With r2SCAN+rVV10, we obtain for Ag2 Ba1 Si1 Te4 in I222 a cell volume per atom of 31.5 Å³ per atom.

Calculations on berlinite (AlPO₄) with DFT (r2SCAN) yield a lattice thermal conductivity along the most conductive direction at 300 K (BTE, r2SCAN) of 4.91 W/mK, a phonon mean free path at 50% cumulative lattice thermal conductivity at 300 K (BTE, r2SCAN) of 7.9 nm, a κL (avg., isotopically pure, 300 K, r2SCAN-BTE) of 3.33 W/mK and a 4-phonon to total scattering rate ratio for heat-carrying modes (phonon BTE, r2SCAN, 300 K) of 37 %.

With a learned potential, on a structure that the potential relaxed and DFT didn't, we obtain for Cd2 Pt1 Zn1 in Fm3̄m a volume of the MLFF-optimized structure without DFT optimization of 16.91 Å³ per atom, a formation energy from a machine-learning potential on its own relaxed structure without DFT relaxation of -0.192 eV atom⁻¹ and a MLP-predicted formation energy with respect to competing phases for a structure relaxed by the MLP only, without DFT of 150 meV/atom.

With r2SCAN+rVV10, we obtain for Br3 K1 in Pnnm a cell volume per atom of 36.2 Å³ per atom.

Calculations on As1 I2 Sb1 Te2 in P3m1 with r2SCAN+rVV10 (remark: without LO-TO splitting) yield a highest optical phonon frequency at Γ of 207 cm^-1.

With r2SCAN+rVV10, we obtain for H2 S3 Y3 in I4/mmm a flat-surface absorptance averaged over the solar spectrum of 71 %, a LSPR quality factor −ε′/ε″ (λ = 633 nm) of 0.00 and an optical reflectance for 633 nm light of 11 %.

Calculations on Ag6 Hg1 S7 in R3 with DFT (r2SCAN) yield a density of 5.73 g/cc, a formation energy ΔEcp relative to the most competing phases of 81 meV/atom and a cohesive energy (E_coh) of 2.78 eV atom⁻¹.

With DD-r2SCANH with spin-orbit coupling, we obtain for AgAlSeS in P3m1 a DD-r²SCANH Eg(min. direct) − Eg(fundamental) of 0.05 eV.

Calculations on N3 Zn1 Zr2 in R3m with r2SCAN+rVV10 yield a principal EFG component Vzz at Zn of -7.86 10²¹ V/m², a zinc quadrupole asymmetry parameter of 0.00, a frequency of the uppermost NQR line of zinc-67 of 6.96 MHz and a magnitude of CQ for ⁶⁷Zn of 23.18 MHz.

With DFT (r2SCAN), we obtain for SrBeF4 in I41/a an E_f of -3.91 eV atom⁻¹.

With DFT (r2SCAN), we obtain for α-ZrI2 in P21/m an average electron effective mass of 1.03 mₑ.

With r2SCAN+rVV10, we obtain for Cu1 Nb1 O3 in C2/m a magnetization M of 0.00 μB/atom.

Calculations on Bi1 Rb1 S2 in R3̄m with time-dependent LDA yield a main EELS peak energy (TDDFT) of 17.8 eV.

With hybrid DFT (HSE06), we obtain for BiSeBr in Pnma a theoretical direct band gap of 2.09 eV. In the lab, BiSeBr (Pnma) shows a smallest direct gap of 1.54 eV (film, room-temperature photoluminescence peak).

With DFT (r2SCAN), we obtain for ScAlO3 in R-3 an E_f of -3.51 eV atom⁻¹.

With DFT (r2SCAN), we obtain for Au2 Pt1 Th6 in P6̄2m an E_f of -0.56 eV atom⁻¹.

With DFT (r2SCAN), we obtain for ScMoN2 in P63/mmc a cell volume per atom of 10.4 Å³ per atom.

With r2SCAN, from the optical spectrum, we obtain for ScTiN2 in I41/amd a ħω_p (Drude) of 5.49 eV.

Calculations on Ga1 Mg2 Pd1 in Fm3̄m (wavelength: 633, thickness: 10) with PBEsol, from the optical spectrum yield a ħω_p (Drude) of 7.56 eV.

Calculations on BCl3 in P63/m with DFT (LDA) yield an absorption length at 30.4 nm (TDDFT) of 299.3 nm, an absorption length at 58.4 nm (TDDFT) of 11.5 nm, a reflectance at a wavelength of 30.4 nm from time-dependent density functional theory of 0.25 %, a reflectance at a wavelength of 58.4 nm from time-dependent density functional theory of 7.4 % and an optical penetration depth at 30.4 nm divided by that at 58.4 nm of 26.1.

Calculations on Co2 Cu1 Ni1 O4 in P2/m with r2SCAN+U yield a cell volume per atom of 9.6 Å³ per atom.

Calculations on C1 Cl1 Y1 in C2/m with r2SCAN+rVV10 yield a cell volume per atom of 19.7 Å³ per atom.

Calculations on Be1 Cl4 Hg1 in P4₂/m with r2SCAN+rVV10 yield a cell volume per atom of 26.5 Å³ per atom.

With DFT (r2SCAN), we obtain for Al1 N3 Ti4 in P6̄m2 a theoretical band-gap energy of 0.00 eV. When Al1 N3 Ti4 (P63/mmc) is measured, the band gap is 0 eV (a metal, no gap).